{"formula": "AuCuIn2", "sg": "P-3m1", "xc": "PBEsol", "ρ(300 K) [μΩ·cm]": 8.0}
{"formula": "B2 YAu", "sg": "Pm-3m", "xc": "r2SCAN", "ρ(300 K) [μΩ·cm]": 26.0}
{"formula": "NbTi2C3", "sg": "P-3m1", "xc": "PBEsol", "ρ(300 K) [μΩ·cm]": 18.1}
{"formula": "TaTiC2", "sg": "P-4m2", "case": "with the lattice vectors of TaSiC2", "xc": "r2SCAN", "ρ(300 K) [μΩ·cm]": 15.4}
{"formula": "Ti2CuAl", "sg": "P4/mmm", "xc": "PBEsol", "ρ(300 K) [μΩ·cm]": 28.9}
{"formula": "Ag2Sn", "sg": "R-3m", "xc": "PBEsol", "ρ(300 K) [μΩ·cm]": 8.6}
{"formula": "hcp Y", "case": "at a pressure of 3 GPa", "xc": "PBEsol", "ρ(300 K) [μΩ·cm]": 53.2, "measured": "Y (hcp, P63/mmc) at ambient pressure: resistivity 57 μΩ cm (293 K)"}
{"formula": "CsCl-type PdCu", "case": "at a pressure of 5 GPa", "xc": "r2SCAN", "ρ(300 K) [μΩ·cm]": 3.5, "measured": "PdCu (Pm-3m) at ambient pressure: resistivity 5.48 μΩ cm (polycrystal, 295 K, resistometry)"}
{"formula": "NiSi2", "sg": "Fm-3m", "case": "+4.5% shear strain between [001] and [110]", "xc": "PBEsol", "ρ(300 K) [μΩ·cm]": 11.6, "measured": "unstrained NiSi2 (Fm-3m): resistivity 50 μΩ cm"}
{"formula": "PtAg3", "sg": "Pmmm", "xc": "PBEsol", "ρ(300 K) [μΩ·cm]": 3.8}
{"formula": "rutile RuO2", "case": "+1% uniaxial deformation along [110]", "xc": "PBEsol", "ρ(300 K) [μΩ·cm]": 44.4, "measured": "unstrained RuO2 (P42/mnm): resistivity 40 μΩ cm (298 K)"}
{"formula": "beta1-Ni3Si", "case": "-1.6% uniaxial deformation along [110]", "xc": "PBEsol", "remark": "doubtful", "ρ(300 K) [μΩ·cm]": 33.6, "measured": "unstrained Ni3Si (Pm-3m): resistivity 93 μΩ cm (293 K)"}
{"formula": "HfTiCN", "sg": "P3m1", "xc": "PBEsol", "ρ(300 K) [μΩ·cm]": 33.2}
{"formula": "NaCl-type LaTe", "case": "at a pressure of 4.5 GPa", "xc": "PBEsol", "remark": "doubtful", "ρ(300 K) [μΩ·cm]": 19.9, "measured": "LaTe (NaCl type, Fm-3m) at ambient pressure: resistivity 50 μΩ cm"}
{"formula": "δ-Al3Ni2", "case": "at a pressure of 6 GPa", "xc": "PBEsol", "ρ(300 K) [μΩ·cm]": 4.7}
{"formula": "Rb", "sg": "Im-3m", "case": "+1.6% biaxial strain in (001), no Poisson relaxation", "xc": "r2SCAN", "ρ(300 K) [μΩ·cm]": 5.9, "measured": "unstrained Rb (bcc, Im-3m): resistivity 12.5 μΩ cm (293 K)"}